Calculated properties

formula	symmetry	system	functional	computed direct gap E_g,dir [eV]	lab value
Zn3SeTe2	P-4m2, #115	-	r2SCANh	2.082	-
magnesium mercury sulfide Mg3HgS4	P-43m, #215	-2.25% uniaxial deformation along [001], cell otherwise fixed	MS0	2.496	-
zinc blende ZnS	-	ε_[001] = -1%, uniaxial	DFT-HSE06	3.365	unstrained ZnS (zincblende, F-43m): band gap = 3.68 eV (300 K)
YGaSe3	P3m1	-	r2SCAN+rVV10	0.550	-
Sc2InAlN4	R-3m	-1.5% biaxial strain in the (0001) plane	DFT-HSE06	3.222	-
rubidium lead thallium bromide RbPbTlBr6	P312, #149	-	DFT-HSE06	2.587	-
GaAl3N4	R-3m	-3% biaxial strain in the (0001) plane	DFT-HSE06	5.716	Al0.75Ga0.25N (alloy, wurtzite, P63mc): band gap = 5.25 eV (film, 300 K, deep-UV photoluminescence)
LaTaO4	C2/c	-	DFT-HSE06	5.872	-